Simulation summary

| Compound | Space group | Case | Functional | Remark | Highest zone-center phonon frequency [cm-1] | experimental value |
|---|---|---|---|---|---|---|
| trigonal WSeTe | P$\bar{3}$m1, no. 164 | -1% biaxial strain in the (0001) plane | r2SCAN+D3(BJ) | without LO-TO splitting | 288 | - |
| InGaS2 | P-3m1 | - | PET-OMAD-S+D3(BJ) (machine-learned potential) | without LO-TO splitting | 333 | - |
| half-Heusler ScAuSn | F$\bar{4}$3m, no. 216 | +1.5% uniaxial strain along [001] | GGA-PBEsol | without LO-TO splitting | 204 | - |
| tetragonal SrFeSnBi | I4/mmm, no. 139 | - | MACE-MPA-0 (machine-learned potential) | without LO-TO splitting | 188 | - |
| trigonal BeCdZnTe$_3$ | P3m1, no. 156 | - | SevenNet-0+D3(BJ) (machine-learned potential) | without LO-TO splitting | 431 | - |
| ZrTi3Se8 | Cmmm | - | GFN1-xTB (tight binding) | doubtful: it relaxed to a cell whose proportions differ from the given one's by over 8%; without LO-TO splitting | 267 | - |
| epsilon-Fe | - | - | PET-OMAD-S (machine-learned potential) | without LO-TO splitting | 297 | - |
| BiTeCl | - | sheet, +1.6% uniaxial strain along a shortest lattice vector | GGA-PBEsol | without LO-TO splitting | 190 | - |
| trigonal In$_2$O$_3$ | P$\bar{3}$m1, no. 164 | - | GGA-PBE | without LO-TO splitting | 488 | In2O3 (cubic bixbyite, Ia-3): highest zone-centre phonon = 628 cm⁻¹ (powder, 300 K, Raman scattering) |
| tetragonal Pb$_2$OSe | P$\bar{4}$m2, no. 115 | - | rVV10 | without LO-TO splitting | 157 | - |
| GeSi7 | Pm | - | r²SCAN | without LO-TO splitting | 507 | - |
| tetragonal ordered CdS$_{0.5}$Se$_{0.5}$ | P$\bar{4}$m2, no. 115 | - | PET-OMat-S (machine-learned potential) | without LO-TO splitting | 235 | - |